Computed values

When K₂CdGeSe₃S in P2 is calculated with r2SCAN, the conduction-band effective mass is 0.50 mₑ.

We ran PBEsol on ordered Hf₀.₅Ti₀.₅O₂ in P-4m2 and found that its formation energy per atom is -3.30 eV atom⁻¹. Measurements on HfTiO4 (orthorhombic alpha-PbO2 type, disordered, Pbcn) find a formation enthalpy of -2034 kJ/mol (powder, 298 K, oxide-melt solution calorimetry with tabulated oxide enthalpies).

We ran PBEsol on YbPd₂Pt in P4/mmm (-0.8% biaxial strain in the (001) plane) and found that its volume per atom is 15.7 Å^3/atom.

When zinc iron oxide (ZnFe₂O₄) in I4₁/amd is calculated with MACE-MPA-0 (machine-learned potential) (remark: doubtful; without LO-TO splitting), the highest optical phonon frequency at Γ is 577 1/cm. Measurements on ZnFe2O4 (spinel, Fd-3m) find a highest zone-centre phonon of 647 cm⁻¹ (300 K, Raman spectroscopy).

When CrAl₅ in P-62m is calculated with PBEsol+SOC, the net spin moment is 0.19 μB/atom.

When H₂VO₃ in C2/c (spins ferromagnetic) is calculated with LDA, the net spin moment is 0.17 μB/atom.

When WCo8 in I4/mmm is calculated with r2SCAN, the mass per unit volume is 10.70 g/cm^3, the average nearest-neighbor distance ⟨dNN⟩ is 2.460 angstrom, the unit-cell parameter a is 7.550 angstrom, the unit-cell edge length c is 3.567 angstrom and the average of the 12 shortest interatomic distances from the Co site is 2.515 angstrom.

We ran MACE-MPA-0 (machine-learned potential) on Pb₂Sn₂SeTe₃ in C2/m and found that its Hill-averaged shear modulus GH is 20.04 GPa, its VRH-averaged elastic modulus E is 51.14 GPa, its VRH Poisson's ratio is 0.276, its isotropic aggregate VP is 3.031 km s⁻¹, its S-wave velocity of the polycrystalline material is 1.686 km s⁻¹ and its elastic-constant Debye temperature TD is 174.6 K.